Task: estimate the r²SCAN result for the neutral Al vacancy in hexagonal AlCr3C2 (P6_3/mmc, hexagonal).
Answer: change of the net moment by a vacancy 0.30 μB

Q: What does r2SCAN+rVV10 give for the (100) surface of CNSOF5 (P-1)?
A: The surface energy is 0.13 J/m2.

Task: estimate the r²SCAN result for rhombohedral Be17Hf2 (R-3m, rhombohedral).
Answer: energy of formation -0.24 eV/atom

Task: estimate the the study of a defect in HSE06 (with r2SCAN's lattice and size correction) result for interstitial P in Tm2TiO5 (Pnma) (remark: 4f levels left out).
Answer: defect's donor level by HSE06, below the conduction-band bottom 1.71 eV, defect's acceptor level by HSE06, above the valence-band top 3.55 eV and defect's deepest level by HSE06, from the nearer band edge 2.54 eV

Task: estimate the r2SCAN (on a learned potential's structures, which DFT didn't relax again where its forces were small, with any size correction from that potential's own relaxations) result for CaSeO3 (P21/c) (ion: Cu, by: interstitial, directions: 1) (remark: here with no correction for the supercell's size).
Answer: migration barrier for interstitial Cu along the easiest path 0.621 eV

Q: What does r²SCAN give for orthorhombic Zn3As2O6 (Pbam, orthorhombic)?
A: The bulk modulus is 54 GPa.

Task: estimate the r2SCAN+rVV10 result for the neutral Sn vacancy in tetragonal SnHgAg2Te4 (I-42m, tetragonal).
Answer: change of the net moment by a vacancy 0.00 μB

Q: What does HSE06 give for Cu2MgGeSe4 (I-42m)?
A: The computed band gap is 1.26 eV.

Task: estimate the r²SCAN result for tetragonal Ga2Gd3 (P4/mbm, tetragonal).
Answer: bulk modulus 60 GPa

Task: estimate the r²SCAN result for Dy3Al (P63/mmc) (remark: 4f moments left out).
Answer: net moment 0.00 μB/atom

Task: estimate the HSE06 result for rhombohedral Y24La7PbO48 (R-3, rhombohedral) (remark: the magnetic order is undecided).
Answer: net moment 0.01 μB/atom

Q: What does the study of a defect (r2SCAN, against HSE06's band edges) give for Bi-site Pt in orthorhombic NbBiO4 (Pnna, orthorhombic)?
A: The defect's formation energy in mid-gap, under the growth that favours it is 1.87 eV.

Task: estimate the an estimate of Ce³⁺'s light (r2SCAN+U ΔSCF and a learned potential's force constants, scaled to measurement) result for monoclinic SrBa2TeO6 (C2/m, monoclinic).
Answer: estimated energy of Ce³⁺'s 5d-4f emission 2.94 eV

Task: estimate the r²SCAN result for monoclinic ZrAg2Se3 (C2/m, monoclinic).
Answer: density 6.25 g/cm³, energy above competing phases 35 meV/atom and cohesive energy 3.99 eV/atom

Q: What does r²SCAN give for hexagonal ZnCaGe (P6_3/mmc, hexagonal)?
A: The bulk modulus is 56 GPa.

Task: estimate the r2SCAN+U, at the ground state's structure result for triclinic GdNaCl4 (P-1, triclinic).
Answer: estimated depth of Ce³⁺'s 5d level below the conduction band 0.66 eV

Q: What does r2SCAN+rVV10 give for the (001) facet of orthorhombic CrY3C3 (Cmcm, orthorhombic)?
A: The surface energy is 1.47 J/m2.

Task: estimate the r²SCAN result for the (031) facet of orthorhombic CuPdCa (Imma, orthorhombic).
Answer: work function 3.10 eV

Q: What does r2SCAN+rVV10 give for rhombohedral TaZrC2 (R-3m, rhombohedral)?
A: The density is 10.31 g/cm³, the energy above competing phases is -18 meV/atom, the cohesive energy is 8.36 eV/atom and the states at Fermi level is 0.27 per eV per atom.

Task: estimate the r²SCAN result for SrNiAl4 (Pmma).
Answer: root-mean-square Fermi velocity 5.29 10⁵ m/s, plasma frequency along a 2.96 eV, plasma frequency along b 3.34 eV and plasma frequency along c 3.54 eV

Q: What does r2SCAN+rVV10 give for YSe2 (Immm)?
A: The volume is 25.4 Å³/atom.

Task: estimate the r²SCAN result for Ti5TaC5 (Cm).
Answer: volume 11.3 Å³/atom

Task: estimate the r²SCAN result for MgCrO4 (I41/a).
Answer: density 3.75 g/cm³, energy above competing phases 134 meV/atom and cohesive energy 4.89 eV/atom

Q: What does HSE06 give for spinel MgY2Se4?
A: The computed band gap is 2.19 eV.

Q: What does the study of adsorption in HSE06 (starting from r2SCAN's structures) give for the (001) facet of tetragonal Nb3S2 (I4/mmm, tetragonal)?
A: The adsorption energy of H by HSE06 is 0.43 eV.

Q: What does r²SCAN give for triclinic TiPa4Sr7F44 (P1, triclinic)?
A: The energy of formation is -3.63 eV/atom.

Q: What does LDA give for trigonal AlWSi (P3_212, trigonal)?
A: The energy of formation is -0.31 eV/atom.

Task: estimate the r²SCAN result for cubic Ni16Mn6As7 (Fm-3m, cubic).
Answer: volume 12.3 Å³/atom
Experiment gives it a volume of 12.77 Å³/atom (diffraction).

Q: What does r²SCAN give for the (11-20) facet of rhombohedral AlAg17Pt9 (R3m, rhombohedral)?
A: The work function is 4.52 eV.

Task: estimate the GGA-PBEsol result for the (111) facet of orthorhombic Sn3InNb12 (Pmmm, orthorhombic).
Answer: work function 3.96 eV

Task: estimate the r²SCAN result for the (11-20) facet of rhombohedral In4ZnP4S (R3m, rhombohedral).
Answer: ionization energy 5.42 eV

Task: estimate the r2SCAN+U+rVV10 result for the (110) facet of tetragonal Ta2NiO6 (P4_2/mnm, tetragonal).
Answer: semilocal electron affinity 4.61 eV and semilocal ionisation energy 8.00 eV